DFT results

* ScZr2 (R-3m): DFT (r2SCAN) mean atomic volume 23.7 Å³ per atom
* Sc2SiSe (I41/amd): r2SCAN+rVV10 mean atomic volume 20.3 Å³ per atom
* Rb3CuO2F2 (Immm), (001) surface: DFT (r2SCAN) E$_{surf}$ 0.27 J/m²
* ZnGa4ON4 (P3m1): hybrid DFT (HSE06) HSE06 Fermi surface complexity factor for electrons 0.9, m$_{e}$* (HSE06, lightest direction) 0.27 mₑ, HSE06 electron effective mass along the heaviest direction 0.52 mₑ, minimum vertical separation between the two lowest conduction bands near the CBM (HSE06) 0.70 eV, assured n-type complexity factor calculated with the HSE06 hybrid functional 0.9, assured HSE06 electron DOS effective mass 0.30 mₑ
* Ni$_{2}$GeO$_{4}$ (Fd$\bar{3}$m): hybrid DFT (HSE06) calculated minimum direct energy gap 3.88 eV, calculated band gap including spin-orbit coupling 3.87 eV
* BiGa$_{3}$InSb$_{3}$ (R3m): DFT (r2SCAN) mean atomic volume 31.2 Å³ per atom
* In$_{3}$Cu$_{4}$DyO$_{8}$ (R$\bar{3}$m): r2SCAN+U D$_{calc}$ 6.53 g/cc, energy relative to competing phases 34 meV atom⁻¹
* CsAlC$_{2}$N$_{4}$ (P4$_{1}$22): DFT (r2SCAN) formation energy per atom -0.64 eV/atom
* GaBe$_{2}$GeON$_{3}$ (Pmn2$_{1}$), temperature: 300, grain: 20: Boltzmann equation in PET-OMAD, on a structure that the potential relaxed and DFT didn't average phonon thermal conductivity at 300 K from Boltzmann transport with an ML potential 11.70 W/(m·K), lattice contribution to the thermal conductivity at 300 K, maximum over all directions (Boltzmann transport, machine-learnt potential) 14.47 W/(m·K), MLIP-BTE phonon thermal conductivity at 300 K, minimised over all directions 9.58 W/(m·K), max/min LTC anisotropy at 300 K (MLIP-BTE) 1.51, orientation-averaged phonon thermal conductivity at 300 K excluding phonon-isotope scattering (BTE with MLIP force constants) 11.95 W/(m·K), mean frequency-normalised phonon linewidth at 300 K from MLIP-based Boltzmann transport 1.62 %
* Ta$_{2}$O$_{3}$Br$_{3}$ (Amm2), gap: G0W0, wavelength: 421, thickness: 500: an independent-particle absorption spectrum (r2SCAN, shifted to G0W0's gap) calculated absorption onset relative to the band gap 0.31 eV, refractive index at a wavelength of 421 nm 2.03, Δn(421 nm) 0.266
* Pd$_{4}$CaTe$_{2}$ (P4$_{2}$/mnm): DFT (PBEsol) net spin moment 0.00 μB/atom
* tetragonal WSi$_{2}$: DFT (r2SCAN) mean atomic volume 13.4 Å³ per atom [observed: volume = 13.48 Å³/atom (diffraction)]
* HgMo6S8 (R-3): isotropic Eliashberg theory in r2SCAN isotropic Migdal–Eliashberg critical temperature 18.4 K [observed: HgMo6S8 (monoclinic Mo2S3 type): superconducting temperature = 6.3 K (synthesised at high pressure, not Chevrel phase)]
* MgZnGe2As4 (I-4), wavelength: 630, thickness: 500, diameter: 5, bias: 0, gap: HSE06, bands: semilocal: a photodiode's simulation (drift-diffusion, with HSE06's gap and AMSET on r2SCAN's bands) photodetector bandwidth 135.80 GHz, photodiode quantum efficiency (QE) at 630 nm 98 %, efficiency-bandwidth product 132.62 GHz, photodiode saturation current density 22115.8 A/cm²
* AlBa$_{3}$N$_{3}$ (P2$_{1}$/c), temperature: 900, bands: hse06, carriers: electrons, doping: 19: strained cells' stresses (r2SCAN) longitudinal modulus used as AMSET input 97 GPa
* Ca3CdO4 (R-3m): DFT (r2SCAN) D$_{calc}$ 4.54 g/cc, energy relative to competing phases 4 meV atom⁻¹, cohesive energy 5.07 eV/atom
* Al$_{2}$NiSc (P4/mmm): DFT (r2SCAN) D$_{calc}$ 4.28 g/cc, cohesive energy 4.52 eV/atom, electronic DOS g(E$_{F}$) 0.54 per eV per atom
* Y$_{4}$C$_{3}$ (I$\bar{4}$3d), start: r²SCAN: G0W0 from r2SCAN min. E$_{g}$^dir (G0W0, r2SCAN start) 1.02 eV, lowest direct bandgap relative to the fundamental bandgap (one-shot GW from r2SCAN) 0.00 eV
* HoHCl2 (P63/mmc): r2SCAN+rVV10 mean atomic volume 19.1 Å³ per atom
* AlRh$_{4}$Sc$_{2}$Y (P4/mmm): DFT (r2SCAN) calculated energy gap 0.00 eV
* Al$_{6}$RbCsGe$_{2}$Sb$_{4}$ (Pm): hybrid DFT (HSE06) calculated energy gap 0.39 eV
* RuV$_{2}$Si (P4$_{1}$22), spin-orbit: if heavy: r2SCAN with the coupling to phonons linear specific heat coefficient γ$_{el}$ (r2SCAN, incl. any SOC correction) 8.54 mJ/(mol K²)
* VO$_{2}$F (Cc): DFT (r2SCAN) formation energy per atom -2.64 eV/atom
* HfPbO$_{4}$ (Cmmm): DFT (r2SCAN) clamped-ion permittivity ε$_{∞}$ computed with the r2SCAN functional 5.16